Compound; Symmetry; Case; Functional; Remark; Result; measured
TaNbCN; No. 156; Ti at the Ta position (TiTa), substitution level 1/9; DFT (PBE); -; DOS within ~0.4 eV of E_F 0.405 states/eV per atom; -
InSn; No. 12; (010) surface, film 10.1 angstroms in thickness; DFT (PBEsol); -; specific surface energy 0.49 J/m2; -
Cr3Ga; No. 223; -; SCAN; doubtful: it includes the strain energy of another functional's geometry; ΔE_f 0.14 eV per atom; formation enthalpy -47.2 kJ/mol (powder, 298 K, direct synthesis calorimetry)
CeZrO2S2; No. 160; neutral Ce vacancy (VCe), 24-atom supercell, referenced to the pure elements; PET-OMat-S+D3(BJ) (machine-learned potential); -; ΔE_f 6.85 eV; -
LaIr2As2; No. 129; (100) surface, film 8.7 angstroms in thickness; PW91; -; DOS within ~0.2 eV of E_F 0.525 states/eV per atom; -
GeSb2Te4; R-3m; (10-11) surface, 7.3 Å film; PW91; -; DOS within ~0.2 eV of E_F 0.507 states/eV per atom; -
ordered W0.75Mo0.25Si2; No. 10; neutral Si vacancy (VSi) (site 1 of 4), 24 atoms/cell; DFT (PBEsol); -; DOS within ~0.4 eV of E_F 0.363 states/eV per atom; -
SnSi4C5; P3m1; Ga substituting for Si (site 3 of 4), 25% Ga; r2SCAN meta-GGA; -; "a 3.191 Å; c 13.41 Å"; -
WGe2; No. 139; (100) surface, film 14.9 angstroms in thickness; SevenNet-0 (machine-learned potential); -; specific surface energy 1.08 J/m2; -
LiAgGa2Te4; I-4; Mn substituting for Ag, 1 in 4; DFT (PBEsol); -; "net spin magnetisation per cell 4.074 μB; largest on-site spin moment 3.680 μB"; -
MnIn2O4; No. 141; Br at the O position (BrO), substitution level 1/16; DFT (PBE); doubtful; "net spin magnetisation per cell 0.037 μB; largest on-site spin moment 4.042 μB"; -
InAlSe3; No. 9; -; DFT (PBEsol); -; Debye temperature from elastic constants 204.9 K; -
ordered Cs0.5K0.5; No. 123; (101) surface, film 11.7 angstroms in thickness; DFT (PBEsol); -; DOS within ~0.2 eV of E_F 0.934 states/eV per atom; -
ordered In0.8Ga0.2P0.2As0.8; No. 44; (010) surface, film 8.4 angstroms in thickness; DFT (PBEsol); -; E_vac − E_VBM 4.89 eV; -
Ta3Zr3Sn2; No. 25; -; PET-MAD-S 1.6 (machine-learned potential); -; bulk modulus 124 GPa; -
ordered In0.5Ga1.5O3; No. 8; -; DFT (PBE); -; "a 12.81 Å; b lattice parameter 3.177 Å; c 6.010 Å"; -